First-principles data

Q: What does PBE+U give for SrLa2Cr2O7 (I4/mmm)?
A: The average volume per atom is 13.2 Å³ per atom.

Q: What does DFT (PBEsol) give for ordered Hf₀.₅Zr₀.₅Ni₃ (P-6m2, hexagonal) (-0.5% equibiaxial strain in (10-10))?
A: The lattice parameter c is 4.220 Å, the ρ is 10.39 g/cm3, the nearest-neighbor distance averaged over all atoms is 2.483 Å, the minimum distance from Zr to its nearest neighbors is 2.597 Å, the longest Zr–neighbour distance in the first coordination sphere is 2.652 Å and the lattice strain perpendicular to the (10-10) planes is 0.426 %.

Q: What does revTPSS give for CaMnO₂S (P4/mmm, tetragonal) (under 4 GPa)?
A: The magnetic moment is 0.00 μ_B/atom.

Q: What does DFT (PBE) give for ZrNb3Mo2N6 (P3m1) (+2.4% biaxial strain in the (0001) plane)?
A: The density of electronic states g(E) within roughly 0.4 eV on either side of the Fermi level is 0.433 states/eV per atom, the energy difference ΔE with respect to the unstrained lattice is 21.65 meV/atom and the mean in-plane normal stress in the tension-positive convention is 12.81 GPa.

Task: estimate the SevenNet-l3i5+D3(BJ) (machine-learned potential) result for Pb₃HfTi₂O₉ (lead hafnium titanium oxide) (Cmmm, orthorhombic).
Answer: average volume per atom 12.9 Å³ per atom

Task: estimate the revTPSS result for B₂LuS₆Sc (R-3, rhombohedral) (remark: doubtful: the result may have an error that comes from the set-up or the analysis).
Answer: orientationally averaged effective hole mass (harmonic average) 0.581 m₀

Q: What does rigid-ion Morse (force field) give for BaSrTi₂O₆ (barium strontium titanium oxide) (Fm-3m, cubic) (uniaxially strained by +3% along [111], zero transverse strain)?
A: The lowest zone-centre optic mode frequency (negative when imaginary) is 114.8 cm⁻¹.

Q: What does DFT (PBEsol) give for Rb2Zr2O5 (P4/mmm)?
A: The average volume per atom is 16.5 Å³ per atom.

Q: What does DFT (PBE) give for Y₃GaO₆ (yttrium gallium oxide) (R3, rhombohedral) (remark: doubtful)?
A: The orientationally averaged effective hole mass (harmonic average) is 2.774 m₀.

As measured, LaTe (Fm-3m) has a volume of 33.22 Å³/atom (diffraction).
Q: What does r2SCAN meta-GGA give for B1 LaTe?
A: The average volume per atom is 34.2 Å³ per atom.

Task: estimate the DFT-LDA result for CeOTe (F-43m, cubic) (remark: without LO-TO splitting).
Answer: maximum zone-center phonon frequency (no LO-TO splitting) 193 cm⁻¹

When GeSe (Pnma) at ambient pressure is measured, the volume is 22.91 Å³/atom (diffraction).
Q: What does r2SCAN meta-GGA give for rocksalt GeSe (Fm-3m, cubic) (under 4 GPa)?
A: The average volume per atom is 21.0 Å³ per atom.

Q: What does DFT (PBE) give for Mg₂AlNbO₆ (magnesium aluminum niobium oxide) (R3, rhombohedral) (R3-type order, 23% pairs of dissimilar atoms)?
A: The energy relative to the R3 ordering with 46% unlike pairs is 20.86 meV/atom.

Task: estimate the rSCAN result for Pb2ScNbO6 (P4/mmm).
Answer: average volume per atom 13.5 Å³ per atom

Task: estimate the PET-OMat-S (machine-learned potential) result for CoCuSnBi (P3m1).
Answer: elastic stiffness c44 45.45 GPa, Poisson's ratio (Hill) 0.312, longitudinal wave velocity of the polycrystalline aggregate 3.622 km/s, vt (polycrystal) 1.894 km/s and θD from the mean sound velocity 235.6 K

Q: What does DFT-LDA give for Br₂CrP₂W (P-6m2, hexagonal) (in the WMoP₂Br₂ lattice)?
A: The magnetic moment is 0.31 μ_B/atom.